Calculated properties

Formula  Space group  Functional  Remark  net spin moment [μB per atom]  expt.
YbCo₂Si₂  I4/mmm  r²SCAN  the magnetic order is undecided  0.07  saturation moment per atom 0.28 μB (in a saturating field, along a, 0.05 K, Faraday magnetometry)